DFT results

| Crystal | Space group | System | experiment | Theory | Remark | Result |
|---|---|---|---|---|---|---|
| (011̄5)-oriented CuGdO₂ surface | R3̄m, rhombohedral | a half-occupied layer of Cu termination above GdO₂, from the bulk band edges | - | HSE06 hybrid DFT | - | E_vac − E_CBM 1.2 eV |
| Mn3Pt | I4/mmm | (001) surface, ending in MnPt over 2 Mn and, on the other side, ending in 2 Mn over MnPt | - | r2SCAN meta-GGA | - | mean surface energy γ 1.85 J m-2; mean direction-averaged surface stress (tensile positive) 0.7 N/m |
| SnCeAsN | R3̄m, rhombohedral | - | - | HSE06 hybrid DFT | - | theoretical monolayer energy gap 1.56 eV |
| CaFe2O4-type Sc₂SrO₄ | - | scandium antisite on the strontium site (ScSr), under the most favorable growth conditions for the defect | - | r²SCAN with HSE06 band edges | further charges may be stable | formation energy for EF in the middle of the band gap -0.38 eV |
| wolframite-type NbScO₄ | P2/c, monoclinic | hydrogen interstitial defect (Hᵢ) | - | DD-RSH-CAM | further charges may be stable | zero-phonon line energy E_ZPL for capture of a hole by the defect with charge 0 4.91 eV; dFC (hole capture, initial charge state 0) 1.13 eV; mean phonon energy Eph for capture of a hole by the 0 charge state 89 meV; lower-bound Huang-Rhys factor for capture of a hole by the defect with charge 0 12.7; classical energy barrier for hole capture by multiphonon emission at charge 0 3.16 eV; emission peak energy for radiative hole capture in charge state 0 3.78 eV |
| hexagonal BN | - | carbon incorporated on the nitrogen sublattice (CN), under the most favorable growth conditions for the defect | - | r²SCAN+rVV10 with HSE06 band edges | further charges may be stable; The perfect crystal gains by a distortion that a defect or a carrier set off in another calculation, so it is probably unstable at 0 K, and these numbers are for the undistorted form | formation energy for EF in the middle of the band gap 1.81 eV |
| (100)-oriented Cd₂PdLa surface | Cmcm, orthorhombic | Cd2PdLa termination above Cd2PdLa | - | r2SCAN meta-GGA | - | isotropic surface stress f (tensile positive) 0.8 N/m |
| (112)-oriented ordered Mg₀.₅Zn₀.₅Se surface | P4̄m2, tetragonal | MgZnSe₂ termination above MgZnSe₂, from the bulk band edges | - | HSE06 hybrid DFT | - | E_vac − E_CBM 3.6 eV |
| chalcopyrite InAgSe₂ | I4̄2d, tetragonal | neutral silver-site vacancy (VAg), in the silver-rich limit | - | r²SCAN+rVV10 | - | E_f (unrelaxed) 0.99 eV |
| MoSSe | R3m, rhombohedral | disordered solid solution | MoSSe (P3m1): optical gap = 1.68 eV (film, 1 layer, photoluminescence) | HSE06 hybrid DFT | - | theoretical electronic band gap Eg with SOC included 1.43 eV; theoretical minimum direct band gap 2.01 eV; theoretical band-gap bowing -0.03 eV |
| CoSi3P3 | P21 | (100) surface, ending in P over 2 Si, from the bulk band edges | - | HSE06 hybrid DFT | - | E_vac − E_CBM 3.9 eV |
| Sr3Al2As4 | C2/c | interstitial Sr, in the growth that favours it most | - | r²SCAN+rVV10 with HSE06 band edges | - | charge-state +2 formation energy (EF at the VB maximum) 1.42 eV |
| Hg0.633V0.367Se | F-43m | random alloy | - | r²SCAN+rVV10 | - | mixing enthalpy ΔH_mix 14.1 meV per atom; ΔH_mix/[x(1 − x)] 0.122 eV per shared site; net spin magnetization 0.53 μB per atom; mass per unit volume 6.90 g/cm^3; volume expansion relative to Vegard's rule 0.3 % |
| Zr₈N₅ | P4̄m2, tetragonal | - | - | r2SCAN meta-GGA | - | theoretical Eg 0.0 eV |
| ZrSiO4 | I41/amd | F on O's site next to N on O's site | - | HSE06 hybrid DFT | the host may rearrange around F_O–N_O(-2); the host may rearrange around F_O(-1) | complex binding energy (positive if bound) for (F_O–N_O)²⁻ from F_O⁻ + N_O⁻ -0.19 eV |
| zinc-blende GaSb | F-43m | interstitial H | - | r²SCAN+rVV10 with HSE06 band edges | - | (+/−) charge transition level above the VBM 0.37 eV; (+/−) charge transition level below the CBM 0.51 eV |